Task: estimate the PBE result for PtCu2Al (space group Cmmm).
Answer: formation energy -0.32 eV per atom

Q: What does PBEsol give for In2GaAlO6 (space group Cm) (+2.25% shear strain between [001] and [010])?
A: The calculated band gap is 1.79 eV.

Q: What does optB88-vdW give for Hf2ZrTiN4 (space group P2/m) (+1% biaxial strain in the (001) plane)?
A: The density of states within about 0.2 eV of the Fermi level is 0.369 states/eV per atom.

Task: estimate the PBEsol result for monoclinic ordered Cd₀.₇₅Zn₀.₂₅S (space group Pm) (-0.5% (001) biaxial strain).
Answer: electron effective mass 0.13 electron masses

Task: estimate the PBE result for rhombohedral Dy₄Fe₃C₆ (space group R3̄m).
Answer: formation energy 0.48 eV per atom

Q: What does PBEsol give for Sn3N4 (space group P31c)?
A: The volume is 16.9 Å³ per atom.

Task: estimate the revPBE result for trigonal CrMnSTe (space group P3m1).
Answer: calculated band gap 0.00 eV

Q: What does PET-OMAD-S (machine-learned potential) give for trigonal ordered Cd₀.₅Hg₀.₅S (space group P3m1) (-0.75% (0001) biaxial strain)?
A: The lowest optical phonon at the zone centre (negative if imaginary) is 28.07 cm⁻¹.

Task: estimate the PET-OMAD-S+D3(BJ) (machine-learned potential) result for β-gallium(II) sulfide (space group P6₃/mmc) (+3% (0001) biaxial strain) (remark: without LO-TO splitting).
Answer: highest zone-center phonon 347 cm⁻¹
Measurements on unstrained GaS (layered hexagonal, P63/mmc) find a highest zone-centre phonon of 359 cm⁻¹ (Raman spectroscopy).

Task: estimate the PBEsol result for Ag2In (space group P63/mmc).
Answer: formation energy -0.02 eV per atom

Q: What does PBEsol give for orthorhombic TiWAl (space group Fmm2) (under uniaxial strain of -0.8% in the [010] direction)?
A: The longest distance from Ti to its first shell of neighbours is 3.293 Å and the mean transverse strain is 0.209 %.

Task: estimate the GW (G0W0@PBE) result for orthorhombic strontium chloride (SrCl₂) (space group Pnnm).
Answer: calculated smallest direct gap 7.929 eV
Experiment gives SrCl2 (Fm-3m) a band gap of 7.5 eV.

Task: estimate the Stillinger-Weber (force field) result for a two-dimensional structure of MoSSe (under an in-plane biaxial strain of +1.5%).
Answer: energy relative to the unstrained cell 5.285 meV/atom and mean in-plane stress, positive in tension 1.821 N/m

Q: What does PET-OMAD-S (machine-learned potential) give for tetragonal ordered K₀.₅Na₀.₅AlTe₂ (space group I422) (under uniaxial strain of +3% in the [001] direction)?
A: The lowest optical phonon at the zone centre (negative if imaginary) is 52.05 cm⁻¹.

Task: estimate the PBE result for tetragonal Sr₂ZrNbO₆ (space group P4/mmm).
Answer: formation energy -3.01 eV per atom

Task: estimate the MACE-MPA-0 (machine-learned potential) result for tetragonal ordered Hf₀.₅Zr₀.₅N (space group P4/mmm).
Answer: volume 11.9 Å³ per atom